{"compound": "SrFe₂As₂", "space_group": "#139", "system": "(101) face, slab thickness = 7.5 Å", "method": "WC", "remark": "doubtful", "work function [eV]": 3.25}
{"compound": "SnPb₂CGe₂", "space_group": "#119", "system": "(100) face, slab thickness = 4.2 Å", "method": "DFT (PBE)", "remark": "doubtful", "work function [eV]": 4.36}
{"compound": "FeSe", "space_group": "#129", "system": "sheet, 2-layer-thick film", "lab value": "FeSe (P4/nmm): work function 5.05 eV (on the (001) face, by laser photoemission, on a cleaved crystal)", "method": "vdW-DF-C09", "remark": "doubtful", "work function [eV]": 4.45}
{"compound": "ScSbTe₃", "system": "Zn substitutional on Sc in a sheet, 1-in-4 replacement", "method": "DFT (PBE)", "remark": "doubtful", "work function [eV]": 5.34}
{"compound": "VSe₂", "space_group": "#164", "system": "sheet, 4-layer-thick film", "lab value": "VSe2 (P-3m1): work function 5 eV (film, 1 layer, 300 K, synchrotron photoemission)", "method": "r2SCAN meta-GGA", "remark": "doubtful", "work function [eV]": 5.07}
{"compound": "AuSn₄", "space_group": "#68", "system": "(110) face, slab thickness = 11.4 Å", "method": "DFT-LDA", "work function [eV]": 4.38}
{"compound": "NiCuAl", "space_group": "#156", "system": "(112̄0) face, slab thickness = 4.0 Å", "method": "DFT (PBEsol)", "work function [eV]": 4.47}
{"compound": "FeCo₂", "system": "(0001) film, ~12 Å thick ({111} of the parent cubic lattice), outermost Co replaced by Pd", "method": "DFT (PBEsol)", "work function [eV]": 4.98}
{"compound": "WGe₂", "space_group": "#139", "system": "(110) face, slab thickness = 4.7 Å", "method": "DFT (PBEsol)", "work function [eV]": 4.61}
{"compound": "Cu₂Al₃", "space_group": "#164", "system": "(101̄0) face, slab thickness = 10.8 Å", "method": "DFT-LDA", "work function [eV]": 4.75}
{"compound": "WC-type TaC", "system": "(112̄0) face, slab thickness = 10.6 Å", "lab value": "TaC (Fm-3m): work function 3.93 eV (298 K)", "method": "DFT (PBE)", "work function [eV]": 4.06}
{"compound": "PdAu", "space_group": "R-3m", "system": "(11-20) surface, 9.8 Å film", "method": "DFT-LDA", "work function [eV]": 5.42}